[HSE06@PBE] ordered Na0.5Li2.5P (space group P3m1), (0001) in-plane biaxial strain of +2%: calculated min. direct gap = 2.523 eV
[GFN1-xTB (tight binding)] GeSi2 (space group P-3m1), ε_biax = +2% in the (0001) plane, all other strains zero: calculated min. direct gap = 1.141 eV
[PBEsol] layered perovskite Li2La2Ti3O10, pressure: 4 GPa: calculated min. direct gap = 2.152 eV [experimental value: Li2La2Ti3O10 (I4/mmm) at ambient pressure: band gap 3.64 eV (powder)]
[GLLB-SC] cubic magnesium hexafluorozirconate: calculated min. direct gap = 11.31 eV
[rVV10] ordered MoS0.5Se0.5Te (space group Cm), +6.75% [100]/[010] shear strain: calculated min. direct gap = 0.771 eV
[r²SCAN+D4] ordered Mg0.5Zn0.5Cl2 (space group C2/m), (100) in-plane biaxial strain of -1.6%: calculated min. direct gap = 5.354 eV
[r²SCAN+rVV10] InGaSc2N4 (space group P3m1): calculated min. direct gap = 1.853 eV
[r2SCAN] FeCrO3 (space group R32): calculated min. direct gap = 1.207 eV [experimental value: FeCrO3 (alloy, R-3c): band gap 1.67 eV (diffuse reflectance at room temperature)]
[HSE06] B1 lithium chloride: calculated min. direct gap = 7.852 eV [experimental value: band gap 9.5 eV (approximate, exciton absorption not clearly separated, optical absorption)]
[PBE0] rock-salt SrSe (space group Fm-3m), +2% biaxial strain in the (001) plane: calculated min. direct gap = 4.380 eV [experimental value: unstrained SrSe (NaCl structure, Fm-3m): smallest direct gap 4.47 eV (2 K, at X)]
[PBEsol+D3] 14H-silicon carbide: calculated min. direct gap = 2.867 eV [experimental value: SiC (cubic, F-43m): smallest direct gap 6.0 eV (300 K)]
[HSE06@PBE] LiCaInF6 (space group P-31c): calculated min. direct gap = 7.761 eV
[GW (G0W0 from PBEsol)] h-BN (space group P63/mmc): calculated min. direct gap = 5.121 eV [experimental value: BN (hexagonal layered, P63/mmc): smallest direct gap 6.36 eV (film, 300 K, photocurrent excitation spectroscopy)]
[HSE06] InAl2As3 (space group P3m1), on the lattice of InAl2Sb3: calculated min. direct gap = 0.186 eV
[LDA] NaLaSn2O6 (space group Pmm2): calculated min. direct gap = 2.427 eV
[HSE06] Be2SbI (space group P3m1): calculated min. direct gap = 0.970 eV
[WC] lithium indium oxide (space group I4_1/amd): calculated min. direct gap = 2.532 eV
[PBEsol] ordered TlMg0.5Zn0.5H3 (space group Fm-3m), (110) in-plane biaxial strain of +2.4%: calculated min. direct gap = 0.657 eV
[GFN1-xTB (tight binding)] anatase TiO2 (space group I41/amd), at 9 GPa: calculated min. direct gap = 1.687 eV [experimental value: TiO2 (anatase, I41/amd) at ambient pressure: smallest direct gap 3.98 eV (experiment quoted from earlier work)]
[HSE06@PBE] ferroelectric lithium niobate (space group R3c): calculated min. direct gap = 5.500 eV [experimental value: smallest direct gap 4.12 eV (optical absorption)]
[SCAN] ScAl2N3 (space group P3m1): calculated min. direct gap = 3.478 eV
[HSE06] ZrPtSi (space group F-43m), fixed TiPtSi cell: calculated min. direct gap = 2.605 eV
[HSE06@PBE] In2AlBP4 (space group Cm): calculated min. direct gap = 0.890 eV
[HSE06@PBE] LaYGa2O6 (space group P4/mmm), pressure: 6 GPa: calculated min. direct gap = 5.359 eV